Crystal; Space group; Case; experiment; Functional; Remark; Formation enthalpy [eV/atom]
Pb₃Mg₃Se₂Te₄; Cm; -; -; PBEsol; -; -0.56
MgTiO₃ perovskite; Pnma; -; MgTiO3 (R-3): formation enthalpy -1570 kJ/mol (298 K, Kubaschewski's thermochemical tables); LDA; doubtful: it includes the strain energy of another functional's geometry; -3.24
CdFe₂O₄; Imma; -; CdFe2O4 (Fd-3m): formation enthalpy -1069.8 kJ/mol; HSE06; -; -1.48
Nb₄AlC₃; P6₃/mmc; -; -; OFR2; doubtful: it includes the strain energy of another functional's geometry; -0.69
Ag2SrSnSe4; I-42m; -; -; PBEsol; -; -0.65
BeHg₃Te₄; I-42m; -; -; LDA; -; -0.20
CuAuAgIn; F-43m; -; -; LAK; doubtful: it includes the strain energy of another functional's geometry; 0.05
MgCu4In; F-43m; -; -; r2SCAN-L; doubtful: it includes the strain energy of another functional's geometry; -0.10
ZrGaNi₆; P4/mmm; -; -; AM05; doubtful: it includes the strain energy of another functional's geometry; -0.39
Hg₃STe₂; C2; ordered C2 structure with 48% unlike-atom pairs; -; PBEsol; -; -0.10
CdZn₅S₅Se; P3m1; -; -; vdW-DF3-opt2; -; -0.80
TaW₃Se₆Te₂; P-6m2; -; -; PET-OMat-S (machine-learned potential); doubtful: it includes the strain energy of another functional's geometry; -0.44
La₂Bi₄O₉; C2; -; -; revTPSS; doubtful: it includes the strain energy of another functional's geometry; -1.97
PbS2; Fm-3m; -; -; RPA@r2SCAN; -; 0.18
InB₂N₂Sb; P3m1; -; -; HSE06; doubtful: it includes the strain energy of another functional's geometry; 0.46
delafossite PdCoO₂; -; -; -; RPA@r2SCAN; -; -0.96